Task: estimate the DFT-LDA result for Ba1 Cd2 S3 (Cmmm, no. 65) (remark: doubtful).
Answer: density of states within about 0.2 eV of the Fermi level 0.136 states/eV per atom

Task: estimate the DFT (PBEsol) result for Mo3 P2 Ru3 (Pm, no. 6).
Answer: density of states within about 0.2 eV of the Fermi level 0.715 states/eV per atom

Q: What does DFT (PBEsol) give for Mo1 V1 Zn6 (P4/mmm, no. 123) (+2.4% (100) biaxial strain, out-of-plane dimension fixed)?
A: The density of states within about 0.2 eV of the Fermi level is 0.329 states/eV per atom, the energy relative to the unstrained cell is 12.00 meV/atom and the mean in-plane stress, positive in tension is 7.133 GPa.

Task: estimate the rSCAN result for Mo1 Nb1 W1 (P3m1, no. 156) (under an applied pressure of 6 GPa).
Answer: density of states within about 0.2 eV of the Fermi level 0.462 states/eV per atom and mean Fermi velocity 8.235 10⁵ m/s

Task: estimate the DFT (PBE) result for B2 rhodium aluminide.
Answer: density of states within about 0.2 eV of the Fermi level 0.273 states/eV per atom and mean Fermi velocity 5.041 10⁵ m/s

Q: What does SCAN give for Ge1 Ir1 Ni1 Si1 (Pm, no. 6) (-0.75% (001) biaxial strain)?
A: The density of states within about 0.2 eV of the Fermi level is 0.327 states/eV per atom.

Task: estimate the DFT (PBEsol) result for TiMo2 (Fmmm).
Answer: density of states within about 0.2 eV of the Fermi level 1.047 states/eV per atom and mean Fermi velocity 4.574 10⁵ m/s

Task: estimate the DFT (PBE) result for Ir1 Ru1 (P-6m2, no. 187) (+1% (10-10) biaxial strain, out-of-plane dimension fixed).
Answer: density of states within about 0.2 eV of the Fermi level 0.969 states/eV per atom, mean Fermi velocity 5.181 10⁵ m/s, energy relative to the unstrained cell 6.772 meV/atom and mean in-plane stress, positive in tension 7.668 GPa

Q: What does DFT (PBE) give for ordered Sn0.5Ge0.25Si0.25 (P3m1, no. 156) (uniaxial [0001] strain of +3%)?
A: The density of states within about 0.2 eV of the Fermi level is 0.271 states/eV per atom, the mean Fermi velocity is 4.787 10⁵ m/s and the uniaxial stress, positive in tension is 2.268 GPa.

Task: estimate the r2SCAN meta-GGA result for ordered Ga0.5Al0.5BP2 (Pmm2, no. 25).
Answer: density of states within about 0.2 eV of the Fermi level 0.274 states/eV per atom

Task: estimate the DFT-LDA result for GdAgGe (P-62m).
Answer: density of states within about 0.2 eV of the Fermi level 0.180 states/eV per atom, spin polarisation near the Fermi level -15.81 % and largest spin moment on one atom 6.934 μB

Q: What does revPBE give for ordered Pd2Ge0.5Si0.5 (P-6m2, no. 187) (under an applied pressure of 6 GPa)?
A: The density of states within about 0.2 eV of the Fermi level is 0.437 states/eV per atom.

Task: estimate the DFT (PBEsol) result for Li4NbO4 (I4/m) (remark: doubtful).
Answer: density of states within about 0.2 eV of the Fermi level 0.028 states/eV per atom

Q: What does rev-vdW-DF2 give for B20-type manganese monogermanide?
A: The density of states within about 0.2 eV of the Fermi level is 0.629 states/eV per atom, the spin polarisation near the Fermi level is 3.63 % and the largest spin moment on one atom is 2.053 μB.
Experimentally, MnGe (P213) has an ordered moment of 1.81 μB (B20, for Mn, neutron powder diffraction).

Q: What does DFT-LDA give for CsCl-type TiRu?
A: The density of states within about 0.2 eV of the Fermi level is 0.271 states/eV per atom and the mean Fermi velocity is 6.805 10⁵ m/s.

Q: What does WC give for L10 NiFe (-1.5% (100) biaxial strain)?
A: The density of states within about 0.2 eV of the Fermi level is 0.650 states/eV per atom, the mean Fermi velocity is 4.471 10⁵ m/s, the spin polarisation near the Fermi level is -20.45 % and the largest spin moment on one atom is 2.481 μB.
In the lab, unstrained Fe0.5Ni0.5 (alloy, Fm-3m) shows an ordered moment of 2.6 μB (for Fe, neutron diffraction and magnetometry).